When Rh₂CuGe [Fm3̄m, #225] is calculated with r²SCAN (remark: metallic, and in good metals electrons carry most of the heat), the electronic thermal conductivity from the Wiedemann–Franz law at 300 K is 140 W/m-K, the B/G is 2.89, the compressional wave velocity is 5.51 km s⁻¹, the shear wave velocity is 2.68 km s⁻¹, the average acoustic velocity is 3.01 km s⁻¹, the Debye temperature TD is 381 K and the κ_min is 1.1 W/m-K. We ran r²SCAN+rVV10 on LiAgGa2Te4 [I-4] and found that its hole eff. mass (ab plane) is 0.63 mₑ and its effective mass of holes in the c direction is 0.50 mₑ. When Ca₂Ir₃InGa₄ [P4̄m2, #115] is calculated with r²SCAN, the ρλ figure of merit along the worst transport axis is 35.3 ×10⁻¹⁶ Ω m². We ran HSE on RbSrGaF₆ [P312, #149] and found that its calculated energy gap is 8.10 eV. We ran r²SCAN+rVV10 shifted to the HSE06 gap on LaPS₄ [I4₁/acd, #142] and found that its zero-frequency electronic refractive index is 2.32, its electronic dielectric constant is 5.37, its n(589 nm) is 2.42, its long-wavelength birefringence is 0.034, its optical anisotropy Δn (589 nm) is 0.041 and its Abbe number is 18. When CsPbBr3 (Pnma) is measured, the hole mass is 0.26 m_e (angle-resolved photoelectron spectroscopy) and the hole mass is 0.24 m_e (single crystal, angle-resolved photoelectron spectroscopy). When CsPbBr₃ [P4/mbm, #127] is calculated with r²SCAN+rVV10, the hole eff. mass (ab plane) is 0.27 mₑ and the effective mass of holes in the c direction is 0.22 mₑ. We ran r²SCAN+rVV10 on NaPrSe₂ [R3̄m, #166] and found that its single-crystal elastic constant C11 is 89.1 GPa, its single-crystal elastic constant C12 is 24.5 GPa, its single-crystal elastic constant C13 is 22.4 GPa, its single-crystal elastic constant C33 is 53.6 GPa, its single-crystal elastic constant C44 is 23.5 GPa and its single-crystal elastic constant C14 is 4.8 GPa. When CaLa₂Mg₅ [I4/mmm, #139] is calculated with r²SCAN, the density of states at the Fermi energy is 0.77 per eV per atom. When C₃H₆IN₃S₂ [C2/c, #15] is calculated with r²SCAN+rVV10, the average Bader charge of C is 0.68 e, the average Bader charge of H is 0.36 e, the average Bader charge of N is -1.31 e, the average Bader charge of S is 0.21 e and the average Bader charge of I is -0.70 e. When ZrTiGa2 [Pmmm] is calculated with r²SCAN, the ρλ figure of merit along the worst transport axis is 20.3 ×10⁻¹⁶ Ω m². We ran r²SCAN+U+rVV10 shifted to the HSE06 gap on MnIn₂I₈ [C2/m, #12] and found that its calculated E_onset − Eg is 0.10 eV, its photon energy at which the direct absorption coefficient reaches 10 μm⁻¹ is 3.53 eV, its direct contribution to the absorption coefficient at 589 nm is 0.00 per μm and its ideal solar conversion efficiency of a 0.5 micron thick PV cell without phonon-assisted absorption is 9.4 %. When Zr₅Cu₄Al [P4/mmm, #123] is calculated with r²SCAN, the electric field gradient (EFG) Vzz at aluminum nuclei is -2.34 ×10²¹ V/m², the EFG asymmetry (Al) is 0.00, the absolute value of the nuclear quadrupole coupling constant of aluminum is 8.28 MHz and the position of the highest-frequency peak in the aluminum NQR spectrum is 2.49 MHz. We ran r²SCAN+rVV10 on TlAc2AgS4 [Cmcm] and found that its electric field gradient (EFG) Vzz at thallium nuclei is 7.00 ×10²¹ V/m², its EFG asymmetry (Tl) is 0.11, its electric field gradient (EFG) Vzz at silver nuclei is -1.03 ×10²¹ V/m², its EFG asymmetry (Ag) is 0.89, its electric field gradient (EFG) Vzz at actinium nuclei is 6.18 ×10²¹ V/m² and its EFG asymmetry (Ac) is 0.63. When Mg₂Pd₂AgZn₅ [P4/mbm, #127] is calculated with r²SCAN, the density of states at the Fermi energy is 0.29 per eV per atom. We ran r²SCAN on YSbF8 [P21/m] and found that its bulk modulus B0 is 46 GPa. We ran r²SCAN+rVV10 on K₄InCl₅ [C2/m, #12] and found that its single-crystal elastic constant C11 is 29.8 GPa, its single-crystal elastic constant C12 is 20.8 GPa, its single-crystal elastic constant C13 is 14.6 GPa, its single-crystal elastic constant C22 is 33.4 GPa, its single-crystal elastic constant C23 is 9.6 GPa and its single-crystal elastic constant C33 is 40.7 GPa. When C₁₀H₁₂AgF₄N₂NbO₃ [Cmme, #67] is calculated with r²SCAN+rVV10, the Bader volume averaged over Ag sites is 22.4 Å3, the Bader volume averaged over Nb sites is 8.8 Å3, the Bader volume averaged over C sites is 10.5 Å3, the Bader volume averaged over O sites is 19.5 Å3, the Bader volume averaged over N sites is 13.6 Å3 and the Bader volume averaged over H sites is 5.0 Å3. We ran r²SCAN+rVV10 on Sr₈Sb₅Te [I4̄, #82] and found that its density of states at the Fermi energy is 0.53 per eV per atom. When K₃PaBr₆ [P2₁/c, #14] is calculated with r²SCAN+rVV10, the electron effective mass m* is 2.20 mₑ. When Hf₈Pd₃In [P4/mmm, #123] is calculated with r²SCAN, the In 5p orbital occupancy per atom is 2.4 and the indium 5p band centre (filled states only, Fermi level at zero) is -3.10 eV. When TlZnPuS₃ [Cmcm, #63] is calculated with r²SCAN+rVV10, the conduction-band density-of-states effective mass is 4.4 mₑ, the effective density of states for electrons at T = 300 K is 2.3e+20 cm⁻³, the energy of the next same-spin conduction band above the lowest conduction band is 0.10 eV, the energy of the opposite-spin conduction band minimum above the CBM is 0.98 eV, the hole effective mass mp* is 1.6 mₑ and the density of states effective mass of holes is 1.9 mₑ. When C8H6BrNS [P212121] is calculated with r²SCAN+rVV10, the hole effective mass along a is 0.75 mₑ and the hole effective mass along b is 26 mₑ. When Y4Pt2Zn5 [P2/m] is calculated with r²SCAN, the Bader volume averaged over Y sites is 16.4 Å3, the Bader volume averaged over Pt sites is 26.0 Å3 and the Bader volume averaged over Zn sites is 23.1 Å3. When VRh₂Pt₄ [C2/m, #12] is calculated with r²SCAN, the V magnetic moment is 0.13 μ_B and the Rh magnetic moment is -0.04 μ_B. We ran r²SCAN on Li₃Zn(CO₃)(PO₄) [P2₁, #4] and found that its O 2p orbital occupancy per atom is 5.1 and its occupied O 2p band center relative to the valence band maximum is -3.22 eV. We ran r²SCAN+rVV10 on RbAgZnSe2 [Cmme] and found that its Se 4p orbital occupancy per atom is 5.1 and its occupied Se 4p band center relative to the valence band maximum is -2.30 eV. When TlAgSeO₄ [I4̄, #82] is calculated with r²SCAN, the electric field gradient (EFG) Vzz at oxygen nuclei is 17.0 ×10²¹ V/m², the EFG asymmetry (O) is 0.19, the absolute value of the nuclear quadrupole coupling constant of oxygen is 10.6 MHz and the position of the highest-frequency peak in the oxygen NQR spectrum is 3.14 MHz. We ran r²SCAN on Sr2In5Sn [I4mm] and found that its CIELAB lightness L* is 82, its CIELAB a* is 2, its CIELAB yellow-blue coordinate b* is -3 and its C* (CIELAB color) is 3. We ran r²SCAN on LaIr₂GaGe [P4/nmm, #129] and found that its CIELAB lightness L* is 75, its CIELAB a* is -5, its CIELAB yellow-blue coordinate b* is -1 and its C* (CIELAB color) is 5. When C₁₁H₁₇NO₄ [Cc, #9] is calculated with HSE, the calculated smallest valence-to-conduction band separation at the same k-point is 6.29 eV and the calculated Eg (with SOC) is 6.29 eV. We ran r²SCAN on CaIn₂Si₂O₈ [P2₁/c, #14] and found that its E above hull is 83 meV per atom, its cohesive energy (E_coh) is 5.60 eV/atom and its density is 4.01 g/cm^3. When Ce₂W₃O₁₂ [C2/c, #15] is calculated with r²SCAN+U, the Bader volume averaged over Ce sites is 17.5 Å3, the Bader volume averaged over W sites is 10.1 Å3 and the Bader volume averaged over O sites is 15.4 Å3.